First-principles data

Within GGA-PBE, TaNbC (P3m1) is found to have an average volume per atom of 14 Å³/atom. Within r²SCAN+rVV10, a TiNi2AuZn2(110) slab (P4mm) (8.4 Å film) is found to have a density of states N(E) averaged over approximately EF ± 0.2 eV of 0.577 states/eV per atom, a DOS spin polarization near EF of 13.00 % and a maximum atom-resolved spin moment of 0.337 Bohr magnetons. Within GGA-PBE, SnSi5C6 (P3m1) is found to have a bulk modulus B of 192 GPa. Within GGA-PBEsol, the neutral point defect C_N (site 3 of 3) in Ta3CN2 (Pmm2) (24-atom cell, from the pure elements) is found to have a formation enthalpy of 2.5 eV. magnesium silicon nitride (R-3m) was studied in GGA-PBE, where its calculated widest gap in the density of states around EF equals 4.211 eV and its calculated E_LUMO − E_HOMO equals 4.211 eV. In experiments on MgSiN2 (wurtzite-type superstructure, orthorhombic, Pna21), the band gap is 5.6 eV (powder, X-ray absorption and emission spectroscopy). a silicon(001) slab (Ia-3) (6.7 Å film, hydrogen-capped) was studied in GGA-PBE, where its z_max − z_min of the non-H nuclei in the slab equals 4.487 Å and its closest contact distance among atoms other than hydrogen equals 2.319 Å. In4B4N4As3P (P3m1) was studied in PET-OMat-S (machine-learned potential), where its ΔEf equals -0.1 eV per atom. The neutral point defect V_Se (next to 3 Mg and 1 Zn) in MgZnSe2 (P3m1) (36-atom cell) was studied in WC, where its calculated widest gap in the density of states around EF equals 1.709 eV and its calculated E_LUMO − E_HOMO equals 1.709 eV.